When Pd2MnSn (Fm-3m) is measured, the volume is 16.25 Å³/atom (diffraction). According to r²SCAN, Pd2MnSn in Fm-3m has a volume of 16.3 Å³ per atom.